DFT results

PaPo2 [P4/nmm], spin-unpolarized by r2SCAN+rVV10 → computed band gap 0.00 eV
RhGeAs [Pmn21] by DFT (r2SCAN) → formation energy -0.43 eV atom⁻¹
CsGaCl4 [I41/a] by DFT (r2SCAN) → r2SCAN electronic dielectric constant 2.49
Mn2RuBr7 [C2/m] by r2SCAN+U+rVV10 → formation energy -0.90 eV atom⁻¹
CaPd2AuAs [P4/nmm] by DFT (r2SCAN) → shear modulus 36 GPa, E 96 GPa
Na2TlVO4 [I-42m] by r2SCAN+rVV10 → mass density 5.03 g/cm^3, energy above the convex hull of competing phases 7 meV atom⁻¹, cohesive energy Ec 4.75 eV atom⁻¹
rhombohedral Pb2ScNbO6 [R3] by hybrid DFT (HSE06) → computed band gap 3.84 eV; vs observed: Pb2ScNbO6 (alloy, Pm-3m): band gap = 3.2 eV (optical absorption edge)
Os7ZnB2 [P3m1] by DFT (PBE) → total magnetic moment per atom 0.00 μB/atom
marcasite-type RuP2 [Pnnm] by r2SCAN+rVV10 → formation energy -0.70 eV atom⁻¹
YCoIrGa2 [P4/nmm] by DFT (PBE) → mass density 9.19 g/cm^3, energy above the convex hull of competing phases 66 meV atom⁻¹, cohesive energy Ec 4.91 eV atom⁻¹, density of states at the Fermi energy 0.45 per eV per atom
K2Mn2TeO6 [C2/m] by r2SCAN+U → maximum atomic magnetic moment μ_max 4.26 Bohr magnetons, volume magnetization μ0M 0.00 T, energy gain of the FM state over the most stable alternative spin configuration -21.2 meV per magnetic atom
LiCu2NiS4 [I-42m] by DFT (r2SCAN) → cell volume per atom 17.8 Å^3/atom
MnFeO3 [Cc] by r2SCAN+U → maximum atomic magnetic moment μ_max 3.87 Bohr magnetons, volume magnetization μ0M 0.00 T, energy gain of the FM state over the most stable alternative spin configuration -136 meV per magnetic atom
HeSiO2 [R32] by PBE0 → computed band gap 9.57 eV
BiCuSCl2 [Cmcm] by HSEsol → total magnetic moment per atom 0.00 μB/atom
Ni2O3 [R-3] by r2SCAN+rVV10 → maximum atomic magnetic moment μ_max 1.46 Bohr magnetons, volume magnetization μ0M 0.00 T, energy gain of the FM state over the most stable alternative spin configuration -20 meV per magnetic atom